Calculated properties

At the GGA-PBE level, WMoO6 (P21/m, #11) (under 4 GPa) shows a volume of 14 Å³/atom.
At the PET-OMat-S (machine-learned potential) level, tin monocarbide (P63mc, #186) (-1.5% strain applied along the [1-100] axis) shows a volume of 16 Å³/atom.
According to MACE-MPA-0 (machine-learned potential), Nb5N6 (P63/mcm, #193) ((0001) in-plane biaxial strain of -1.5%) has a volume of 11 Å³/atom. Experimentally, unstrained Nb5N6 (P63/mcm) has a volume of 11.02 Å³/atom (diffraction).
At the GGA-PBE level, AgCu2In (F-43m, #216) shows a volume of 16 Å³/atom.
At the PET-OMat-S (machine-learned potential) level, ZrNbTi2Si4 (Pmmm) shows a volume of 16 Å³/atom.
According to GGA-PBE, In2AlAs3 (P3m1, #156) has a volume of 27 Å³/atom.
At the PET-MAD-S 1.6 (machine-learned potential) level, WIr3O8 (C2/m, #12) ((100) in-plane biaxial strain of -0.75%) shows a volume of 11 Å³/atom.
At the WC level, ScAg2Mg (Fm-3m) shows a volume of 18 Å³/atom.
According to rev-vdW-DF2, VPtSe2Te2 (P2/m, #10) has a volume of 24 Å³/atom.
According to SevenNet-0 (machine-learned potential), barium manganese arsenide (I4/mmm, #139) has a volume of 21 Å³/atom.
According to r²SCAN, B1 hafnium(III) nitride has a volume of 11 Å³/atom. In experiments on it, the volume is 11.53 Å³/atom (diffraction).
According to PET-OMat-S (machine-learned potential), TiTaWSi6 (P2, #3) has a volume of 14 Å³/atom.
At the GGA-PBEsol level, SnSiO4 (I-4, #82) ((110) in-plane biaxial strain of +1%) shows a volume of 18 Å³/atom.
At the GGA-PBE level, Al2ZnO4 (R3m, #160) shows a volume of 10 Å³/atom. Experiment gives Al2ZnO4 (Fd-3m) a volume of 9.44 Å³/atom (diffraction).
According to PET-OMat-S (machine-learned potential), Ta3Si3C5 (Cm, #8) has a volume of 11 Å³/atom.
According to GFN1-xTB (tight binding), Ga5As4Sb (Cm, #8) has a volume of 25 Å³/atom.
At the SevenNet-l3i5 (machine-learned potential) level, TiMoCN (P3m1, #156) (-0.5% strain applied along the [0001] axis) shows a volume of 10 Å³/atom.
At the GGA-PBE level, InAlAsBi (Pmm2) shows a volume of 31 Å³/atom.
At the PBE+D3(BJ) level, WReSnSe6 (Cm, #8) ((001) in-plane biaxial strain of -2%) shows a volume of 21 Å³/atom.
According to GGA-PBEsol, La2CH2 (I-4m2) has a volume of 25 Å³/atom.
According to MACE-MPA-0 (machine-learned potential), Ta2WMoSi8 (Cmm2, #35) ((100) in-plane biaxial strain of -2%) has a volume of 14 Å³/atom.
According to Tersoff (force field), Ge9Si (R3m, #160) ((0001) in-plane biaxial strain of -1.5%) has a volume of 22 Å³/atom.
At the GGA-PBE level, GeO2 (Fm-3m) shows a volume of 10 Å³/atom. Experiment gives GeO2 (P42/mnm) a volume of 9.20 Å³/atom (diffraction).
At the PET-OMAD-S (machine-learned potential) level, HfTaNb4N6 (Pm, #6) (-1.2% strain applied along the [010] axis) shows a volume of 11 Å³/atom.